First-principles data

1. Li4SnRuO6 (C2): r2SCAN shifted to the HSE06 gap refractive index in the long-wavelength limit 2.17, ε∞ 4.73, refractive index at 589 nm 3.29, double refraction at long wavelengths 0.396, birefringence (λ = 589 nm) 2.451, direct-transition absorption onset at α = 1 × 10⁴ cm⁻¹ 2.07 eV
2. K2SrThS4 (P2/m): r2SCAN+rVV10 shifted to the HSE06 gap refractive index in the long-wavelength limit 2.09, ε∞ 4.37, refractive index at 589 nm 2.18, double refraction at long wavelengths 0.105, birefringence (λ = 589 nm) 0.127, constringence 16
3. SiH (P-3m1): r2SCAN+rVV10 shifted to the HSE06 gap refractive index in the long-wavelength limit 2.39, ε∞ 5.73, refractive index at 589 nm 2.60, double refraction at long wavelengths 0.606, birefringence (λ = 589 nm) 0.810, constringence 8.4
4. PtHI (Ama2): r2SCAN+rVV10 shifted to the HSE06 gap refractive index in the long-wavelength limit 2.85, ε∞ 8.11, refractive index at 589 nm 3.39, double refraction at long wavelengths 1.101, birefringence (λ = 589 nm) 1.803, direct-transition absorption onset at α = 1 × 10⁴ cm⁻¹ 2.33 eV
5. BaAg2SnSe2S2 (C2): r2SCAN+rVV10 shifted to the HSE06 gap refractive index in the long-wavelength limit 2.56, ε∞ 6.54, refractive index at 589 nm 2.82, double refraction at long wavelengths 0.186, birefringence (λ = 589 nm) 0.280, direct-transition absorption onset at α = 1 × 10⁴ cm⁻¹ 2.36 eV
6. KCaCeBr6 (P-31c): r2SCAN+U shifted to the HSE06 gap refractive index in the long-wavelength limit 1.62, ε∞ 2.62, refractive index at 589 nm 1.64, double refraction at long wavelengths 0.017, birefringence (λ = 589 nm) 0.018, constringence 50
7. α-BiB3O6 (C2): r2SCAN shifted to the HSE06 gap refractive index in the long-wavelength limit 1.80, ε∞ 3.25, refractive index at 589 nm 1.83, double refraction at long wavelengths 0.120, birefringence (λ = 589 nm) 0.128, constringence 42 [measured: refractive index 1.7854 (single crystal, middle principal value), electronic permittivity 2.9 (monoclinic, single crystal, along b, 300 K, polarized IR reflectivity)]
8. MgSeO3 (Pnma): r2SCAN shifted to the HSE06 gap refractive index in the long-wavelength limit 1.75, ε∞ 3.05, refractive index at 589 nm 1.77, double refraction at long wavelengths 0.185, birefringence (λ = 589 nm) 0.198, constringence 43
9. La2HfN2S2 (I4/mmm): r2SCAN shifted to the HSE06 gap refractive index in the long-wavelength limit 2.73, ε∞ 7.43, refractive index at 589 nm 2.94, double refraction at long wavelengths 0.015, birefringence (λ = 589 nm) 0.064, direct-transition absorption onset at α = 1 × 10⁴ cm⁻¹ 1.87 eV
10. ScInS2 (R-3m): r2SCAN shifted to the HSE06 gap refractive index in the long-wavelength limit 2.93, ε∞ 8.59, refractive index at 589 nm 3.34, double refraction at long wavelengths 0.147, birefringence (λ = 589 nm) 0.204, direct-transition absorption onset at α = 1 × 10⁴ cm⁻¹ 2.36 eV
11. CsAgPuS3 (Cmcm): r2SCAN+rVV10 shifted to the HSE06 gap refractive index in the long-wavelength limit 2.57, ε∞ 6.62, refractive index at 589 nm 3.43, double refraction at long wavelengths 0.555, birefringence (λ = 589 nm) 1.935, direct-transition absorption onset at α = 1 × 10⁴ cm⁻¹ 1.64 eV
12. BaYMnS4 (P-1): r2SCAN shifted to the HSE06 gap refractive index in the long-wavelength limit 2.60, ε∞ 6.76, refractive index at 589 nm 3.04, double refraction at long wavelengths 0.331, birefringence (λ = 589 nm) 1.111, direct-transition absorption onset at α = 1 × 10⁴ cm⁻¹ 1.34 eV
13. barium monoferrite (BaFe2S4): r2SCAN shifted to the HSE06 gap refractive index in the long-wavelength limit 2.61, ε∞ 6.81, refractive index at 589 nm 2.96, double refraction at long wavelengths 0.303, birefringence (λ = 589 nm) 0.419, direct-transition absorption onset at α = 1 × 10⁴ cm⁻¹ 2.66 eV
14. NaMoTeO6 (P-31c): r2SCAN shifted to the HSE06 gap refractive index in the long-wavelength limit 2.24, ε∞ 5.03, refractive index at 589 nm 2.70, double refraction at long wavelengths 0.549, birefringence (λ = 589 nm) 1.753, direct-transition absorption onset at α = 1 × 10⁴ cm⁻¹ 1.83 eV
15. Cs2Ag2TiS4 (P42/mcm): r2SCAN+rVV10 shifted to the HSE06 gap refractive index in the long-wavelength limit 2.22, ε∞ 4.95, refractive index at 589 nm 2.36, double refraction at long wavelengths 0.080, birefringence (λ = 589 nm) 0.097, direct-transition absorption onset at α = 1 × 10⁴ cm⁻¹ 3.01 eV
16. La2HfN2Te2 (I4/mmm): r2SCAN shifted to the HSE06 gap refractive index in the long-wavelength limit 3.10, ε∞ 9.61, refractive index at 589 nm 3.66, double refraction at long wavelengths 0.085, birefringence (λ = 589 nm) 0.300, direct-transition absorption onset at α = 1 × 10⁴ cm⁻¹ 1.68 eV
17. Cs3RbCu2P2 (Pm): r2SCAN+rVV10 shifted to the HSE06 gap refractive index in the long-wavelength limit 2.49, ε∞ 6.20, refractive index at 589 nm 2.96, double refraction at long wavelengths 0.269, birefringence (λ = 589 nm) 0.772, direct-transition absorption onset at α = 1 × 10⁴ cm⁻¹ 1.77 eV
18. UO(P2O7) (C2/m): r2SCAN+rVV10 shifted to the HSE06 gap refractive index in the long-wavelength limit 1.84, ε∞ 3.40, refractive index at 589 nm 1.91, double refraction at long wavelengths 0.118, birefringence (λ = 589 nm) 0.153, constringence 15
19. 2H delafossite CuCrO2: r2SCAN+U shifted to the HSE06 gap refractive index in the long-wavelength limit 2.40, ε∞ 5.74, refractive index at 589 nm 2.53, double refraction at long wavelengths 0.201, birefringence (λ = 589 nm) 0.257, constringence 14
20. Pr2Ge2O7 (P1): r2SCAN shifted to the HSE06 gap refractive index in the long-wavelength limit 1.86, ε∞ 3.45, refractive index at 589 nm 1.88, double refraction at long wavelengths 0.033, birefringence (λ = 589 nm) 0.035, constringence 48
21. Rb3(CO3)F (R-3c): r2SCAN shifted to the HSE06 gap refractive index in the long-wavelength limit 1.52, ε∞ 2.32, refractive index at 589 nm 1.53, double refraction at long wavelengths 0.073, birefringence (λ = 589 nm) 0.077, constringence 70
22. C12H14AgN3O3S (Pc): r2SCAN+rVV10 shifted to the HSE06 gap refractive index in the long-wavelength limit 1.82, ε∞ 3.30, refractive index at 589 nm 1.88, double refraction at long wavelengths 0.340, birefringence (λ = 589 nm) 0.386, constringence 11
23. BaBiO2I (Cmcm): r2SCAN shifted to the HSE06 gap refractive index in the long-wavelength limit 2.09, ε∞ 4.37, refractive index at 589 nm 2.16, double refraction at long wavelengths 0.102, birefringence (λ = 589 nm) 0.111, constringence 22
24. MgGa2Se4 (I-4): r2SCAN+rVV10 shifted to the HSE06 gap refractive index in the long-wavelength limit 2.45, ε∞ 5.99, refractive index at 589 nm 2.61, double refraction at long wavelengths 0.011, birefringence (λ = 589 nm) 0.022, constringence 11 [measured: size of the birefringence 0.048 (at 546 nm, polarizing microscope with Berek compensator)]
25. SnBr4·5H2O (C2/c): r2SCAN+rVV10 shifted to the HSE06 gap refractive index in the long-wavelength limit 1.77, ε∞ 3.12, refractive index at 589 nm 1.81, double refraction at long wavelengths 0.071, birefringence (λ = 589 nm) 0.082, constringence 24
26. Na2BiScS4 (P2/m): r2SCAN shifted to the HSE06 gap + spin-orbit coupling refractive index in the long-wavelength limit 2.62, ε∞ 6.87, refractive index at 589 nm 2.89, double refraction at long wavelengths 0.318, birefringence (λ = 589 nm) 0.476, direct-transition absorption onset at α = 1 × 10⁴ cm⁻¹ 2.63 eV
27. LiAlF4 (P21/c): r2SCAN shifted to the HSE06 gap refractive index in the long-wavelength limit 1.38, ε∞ 1.91, refractive index at 589 nm 1.39, double refraction at long wavelengths 0.008, birefringence (λ = 589 nm) 0.008, constringence 150
28. Ca2CoVO6 (P21/m): r2SCAN+U shifted to the HSE06 gap refractive index in the long-wavelength limit 2.52, ε∞ 6.36, refractive index at 589 nm 2.78, double refraction at long wavelengths 0.129, birefringence (λ = 589 nm) 0.212, direct-transition absorption onset at α = 1 × 10⁴ cm⁻¹ 2.76 eV
29. BiFe2GaO6 (C2/c): r2SCAN+U shifted to the HSE06 gap refractive index in the long-wavelength limit 2.13, ε∞ 4.52, refractive index at 589 nm 2.21, double refraction at long wavelengths 0.130, birefringence (λ = 589 nm) 0.133, constringence 17
30. Cs2Li2PuO6 (R-3m): r2SCAN shifted to the HSE06 gap refractive index in the long-wavelength limit 1.94, ε∞ 3.77, refractive index at 589 nm 2.03, double refraction at long wavelengths 0.014, birefringence (λ = 589 nm) 0.010, direct-transition absorption onset at α = 1 × 10⁴ cm⁻¹ 3.63 eV
31. LiSc2TaN4 (Fmm2): r2SCAN shifted to the HSE06 gap refractive index in the long-wavelength limit 2.82, ε∞ 7.98, refractive index at 589 nm 3.10, double refraction at long wavelengths 0.113, birefringence (λ = 589 nm) 0.218, direct-transition absorption onset at α = 1 × 10⁴ cm⁻¹ 2.08 eV
32. V2O3 (Iba2): r2SCAN+U shifted to the HSE06 gap refractive index in the long-wavelength limit 2.25, ε∞ 5.04, refractive index at 589 nm 2.38, double refraction at long wavelengths 0.028, birefringence (λ = 589 nm) 0.064, direct-transition absorption onset at α = 1 × 10⁴ cm⁻¹ 2.57 eV